{"compound": "monoclinic AlIn2P2As", "space_group": "Cm, no. 8", "method": "r²SCAN", "remark": "without LO-TO splitting", "highest phonon wavenumber at q = 0 (without LO–TO splitting) [1/cm]": 405}
{"compound": "CdZnS2", "space_group": "P-4m2", "system": "+0.8% uniaxial strain along [001]", "method": "r²SCAN", "lattice constant a [Å]": 3.943, "c-axis lattice parameter [Å]": 5.756, "ρ [g cm⁻³]": 4.489, "average nearest-neighbor distance [Å]": 2.399, "shortest Zn–neighbor distance in the first coordination shell [Å]": 2.355, "longest Zn–neighbour distance in the first coordination sphere [Å]": 2.355}
{"compound": "rhombohedral ordered Cd0.4Zn0.6Se0.4Te0.6", "space_group": "R3m, no. 160", "method": "Stillinger-Weber (force field)", "Hill shear modulus [GPa]": 24.67, "Hill Young's modulus E_H [GPa]": 64.37, "c11 [GPa]": 85.35, "c12 [GPa]": 37.46, "c13 [GPa]": 37.31, "c33 [GPa]": 100.8}
{"compound": "tetragonal ZnCoZrSc", "space_group": "P4mm, no. 99", "system": "+3% shear strain between [001] and [100]", "method": "LDA", "magnetic moment per atom [Bohr magnetons per atom]": 0.0}
{"compound": "trigonal Al5GaPAs5", "space_group": "P3m1, no. 156", "system": "+2.4% biaxial strain in the (0001) plane", "method": "r²SCAN", "strain along the (0001) plane normal [%]": -0.946}
{"compound": "cubic ZnRa2SeO6", "space_group": "Fm-3m, no. 225", "system": "on the lattice of Ra2ZnTeO6", "method": "HSE", "remark": "without LO-TO splitting", "highest phonon wavenumber at q = 0 (without LO–TO splitting) [1/cm]": 610}
{"compound": "rhombohedral Cd3BeTeSe3", "space_group": "R3m, no. 160", "method": "GGA-PBEsol", "Hill shear modulus [GPa]": 19.72, "Hill Young's modulus E_H [GPa]": 52.72, "largest normal-mode wavenumber at the simulation cell's Brillouin-zone center [1/cm]": 423.5, "mixing energy relative to BeCd3Se4 and BeCd3Te4 in the P-43m structure [meV per atom]": 12.68, "ν_VRH": 0.337, "longitudinal wave velocity of the polycrystalline aggregate [km s⁻¹]": 3.775}
{"compound": "tetragonal ScLuO2S", "space_group": "P4mm, no. 99", "method": "r²SCAN", "effective mass of electrons [mₑ]": 0.81}
{"compound": "GeSi3", "space_group": "R3m", "method": "PET-OMAD-S (machine-learned potential)", "remark": "without LO-TO splitting", "highest phonon wavenumber at q = 0 (without LO–TO splitting) [1/cm]": 489, "measured": "Si0.75Ge0.25 (diamond-type random alloy, Fd-3m): highest zone-centre phonon 502 cm⁻¹ (film, 300 K, Raman scattering)"}
{"compound": "monoclinic HgCd2Se3", "space_group": "Cc, no. 9", "system": "-1.5% biaxial strain in the (001) plane", "method": "GGA-PBEsol", "strain energy [meV per atom]": 3.267, "average in-plane stress (tensile positive) [GPa]": -1.253}
{"compound": "Sn3GeSe4", "space_group": "Pm", "method": "DD-RSH-CAM", "theoretical direct gap E_g,dir [eV]": 1.360}
{"compound": "La3ZnCd2", "space_group": "P4/mmm", "method": "PBEsol+SOC", "electronic DOS in a window of about ±0.2 eV centered on the Fermi energy [states/eV per atom]": 1.025}
{"compound": "orthorhombic Be2SbN3", "space_group": "Cmc21, no. 36", "system": "on the lattice of Be2PN3", "method": "r²SCAN", "remark": "doubtful: two programs disagree under PBEsol", "mean bond length between the Sb site and its 4 nearest neighbours [Å]": 1.926}
{"compound": "trigonal CdSr2Br6", "space_group": "P-31m, no. 162", "system": "at 1.5 GPa", "method": "PET-OMat-S+D3(BJ) (machine-learned potential)", "lowest ω_opt(Γ) (< 0 if imaginary) [1/cm]": -28.33}
{"compound": "RuPt2Cd", "space_group": "P4/mmm", "method": "LDA", "electronic DOS in a window of about ±0.2 eV centered on the Fermi energy [states/eV per atom]": 0.964, "mean Fermi speed [10⁵ m/s]": 3.285}
{"compound": "monoclinic Bi2Sc6SbS3", "space_group": "C2/m, no. 12", "system": "-0.8% uniaxial strain along [010]", "method": "GGA-PBEsol", "atomic volume [Å³ per atom]": 21}